With DFT-r2SCAN, we obtain for PbCdS2 (P3m1) a calculated bandgap energy of 1.47 eV.
Calculations on In₅P₃As₂ (Cm, no. 8) with PET-OMat-S (machine-learned potential) yield a formation energy per atom of -0.23 eV atom⁻¹.
Calculations on NbRu (R3̄m, no. 166) with PBE+SOC yield an average volume per atom of 16.1 A^3/atom. Measurements on NbRu (P4/mmm) find a volume of 15.88 Å³/atom (diffraction).
With SevenNet-0 (machine-learned potential), we obtain for TiSiC₂ (P3m1, no. 156) a minimum optical phonon frequency ω_min at the Γ point (imaginary modes negative) of 66.05 cm^-1.
With PET-MAD-S 1.6 (machine-learned potential), we obtain for CsCl-type RuSi (Pm-3m) (remark: without LO-TO splitting) a highest Γ-point phonon frequency of 246 cm^-1.
With DFT-PBE, we obtain for ErNi₄Al₈ (I4/mmm, no. 139) a formation energy per atom of -0.59 eV atom⁻¹.
With rev-vdW-DF2, we obtain for Ge₂SbAlSe₅ (P3m1, no. 156) (+1.6% (0001) biaxial strain) a ΔE vs. the undeformed cell of 3.804 meV atom⁻¹ and a mean in-plane stress σ_∥ (positive = tensile) of 1.628 GPa.
With r2SCAN+rVV10, we obtain for SrO (P4/nmm) a ρ of 5.290 g/cm^3, an average nearest-neighbour interatomic distance of 2.452 Å, a unit-cell parameter a of 4.409 Å, a unit cell dimension c of 3.347 Å and a ⟨d_NN⟩ (Sr site, 4-fold coordination) of 2.452 Å. In the lab, SrO (cubic, Fm-3m) shows a density of 5.1 g/cm³ (298 K).
Calculations on Be₂YN₂Cl (P6̄m2, no. 187) (-0.8% (0001) biaxial strain) with DFT-PBE (remark: doubtful) yield a directionally averaged hole effective mass (harmonic mean) of 1.138 m_e.
Calculations on Ca₅Fe₂Sb₆ (Pbam, no. 55) with DFT-PBE yield an average volume per atom of 28.8 A^3/atom.
With DFT-HSE06, we obtain for NaLaSn₂O₆ (Fm3̄m, no. 225) a calculated bandgap energy of 3.39 eV.
With PBE+D3(BJ), we obtain for Al₃PAsSb (Cm, no. 8) a m_e* of 0.33 m_e.
With GFN1-xTB (tight binding), we obtain for GeSi6C7 (R3m) (at 4.5 GPa) a calculated bandgap energy of 0.00 eV.
Calculations on W₇Ru (P4̄m2, no. 115) with PET-OMat-S (machine-learned potential) yield an average volume per atom of 16.2 A^3/atom.
With DFT-r2SCAN, we obtain for Ag₂InSb (I4/mmm, no. 139) (external pressure of 4 GPa) a calculated bandgap energy of 0.00 eV.
Calculations on NaCuCl₂ (P3m1, no. 156) with DFT (LDA) yield an average volume per atom of 21.8 A^3/atom.